DFT results

| crystal | space group | case | functional | V/N [Å3/atom] | measured |
|---|---|---|---|---|---|
| monoclinic CsKMnF$_5$ | C2/m | - | PBE+U | 18.3 | - |
| rhombohedral Li$_2$Co$_3$VO$_8$ | R-3m | - | DFT (PBEsol) | 9.0 | - |
| hexagonal La$_2$Sn | P6$_3$/mmc | - | PET-OMat-S (machine-learned potential) | 32.1 | - |
| rhombohedral ZnGeN$_2$ | R3m | +2% uniaxial strain along [0001] | PET-OMAD-S+D3(BJ) (machine-learned potential) | 11.4 | unstrained ZnGeN2 (Pna21): volume = 11.40 Å³/atom (diffraction) |
| rhombohedral Ta$_5$RuN$_6$ | R3 | at 6 GPa | DFT (PBEsol) | 12.3 | - |
| B3N2P | Imm2 | -1.6% uniaxial strain along [100] | GFN1-xTB (tight binding) | 7.7 | - |
| tetragonal perovskite BaTiO$_3$ | - | - | DFT (LDA) | 12.3 | volume = 12.81 Å³/atom (298 K, diffraction) |
| orthorhombic HfSiO$_4$ | Pmma | - | SevenNet-l3i5 (machine-learned potential) | 23.1 | HfSiO4 (I41/amd): volume = 10.73 Å³/atom (diffraction) |